Q: What does r2SCAN meta-GGA give for Li2Ni3Cu3 (space group R32)?
A: The volume is 11.1 Å³ per atom.

Task: estimate the r2SCAN+rVV10 result for ordered Ac2Te2.5S0.5 (space group #11).
Answer: E_hull (compound itself excluded from the hull) 35 meV/atom

Task: estimate the DFT (PBE) result for PaUTc2 (space group #225).
Answer: heat of formation -0.02 eV per atom

Task: estimate the r2SCAN meta-GGA result for Co5InGa4 (space group P4/mmm).
Answer: heat of formation -0.10 eV per atom

Task: estimate the r2SCAN meta-GGA result for lithium strontium orthosilicate (space group #152).
Answer: volume 11.3 Å³ per atom

Q: What does HSE06 hybrid DFT give for CaMnTc2O6 (space group #146)?
A: The volume is 11.3 Å³ per atom.

Task: estimate the r2SCAN+rVV10 result for Cs2BeCrCl6 (space group #2).
Answer: mass density 3.26 g/cc, E_hull (compound itself excluded from the hull) 11 meV/atom and cohesive energy per atom 3.66 eV per atom

Q: What does r2SCAN+rVV10 give for NiMnS2 (space group #160)?
A: The volume is 18.3 Å³ per atom.

Task: estimate the DFT (PBE) result for GdMoN2S (space group #63).
Answer: maximum atomic magnetic moment μ_max 6.83 μB, magnetic polarization J 0.00 T, spin polarization ratio at the Fermi energy (absolute value) 0.0 % and ferromagnetic stabilization energy relative to the lowest competing magnetic order -4 meV per magnetic atom

Q: What does r2SCAN meta-GGA give for Te4O11F2 (space group #5)?
A: The volume is 11.4 Å³ per atom.

Task: estimate the r2SCAN meta-GGA result for URhAl (space group #189).
Answer: volume 18.9 Å³ per atom
Measurements on it find a volume of 18.79 Å³/atom (diffraction).

Task: estimate the DFT (PBE) result for Hf3Ir5B2 (space group #127).
Answer: magnetic moment 0.00 μB per atom

Q: What does r2SCAN+rVV10 give for K2UO4 (space group I4/mmm)?
A: The magnetic moment is 0.00 μB per atom.

Q: What does r2SCAN+rVV10 give for In2Nb3Tc3Te6 (space group P-6)?
A: The heat of formation is -0.38 eV per atom.

Task: estimate the HSE06 hybrid DFT result for cubic cesium silver iron chloride.
Answer: heat of formation -1.48 eV per atom

Q: What does r2SCAN meta-GGA give for Ti2Co3IrBe2 (space group #224)?
A: The volume is 11.4 Å³ per atom.